According to HSE06@PBE, β-trisilicon tetranitride [P63/m, hexagonal] (-2.4% biaxial strain in the (10-10) plane, other dimensions held) has a calculated minimum direct band gap of 6.358 eV. Measurements on unstrained Si3N4 (c (cubic), Fd-3m) find a band gap of 4.8 eV.
At the PBE+D2 level, ZnCd3Se4 [I-42m, tetragonal] (-2.4% uniaxial strain along [110]) shows a calculated minimum direct band gap of 0.642 eV.
At the SCAN level, LiBiSn2O6 [R3, rhombohedral] (at 8 GPa) shows a calculated minimum direct band gap of 3.044 eV.
At the LDA level, Ga2TeSe [P63mc, hexagonal] (+1.5% biaxial strain in the (0001) plane) shows a calculated minimum direct band gap of 0.273 eV. In experiments on GaTe0.5Se0.5 (alloy, monoclinic, C2/m), the band gap is 1.8 eV (nanostructure, photoluminescence).
At the LDA+U level, Ti2CO2 [I-4m2, tetragonal] shows a calculated minimum direct band gap of 0.821 eV.
At the PBE0@PBE level, GeSi3 [P3m1, trigonal] (+1.6% uniaxial strain along [0001]) shows a calculated minimum direct band gap of 1.951 eV.
At the GFN1-xTB (tight binding) level, MoSSe [P-6m2] (remark: doubtful: it relaxed to a cell whose proportions differ from the given one's by over 8%) shows a calculated minimum direct band gap of 0.567 eV.
According to B3LYP, boron nitride (BN) [P-6m2, hexagonal] has a calculated minimum direct band gap of 6.205 eV. Measurements on BN (hexagonal (layered), P63/mmc) find a smallest direct gap of 6.42 eV (film, 300 K, photocurrent excitation spectroscopy).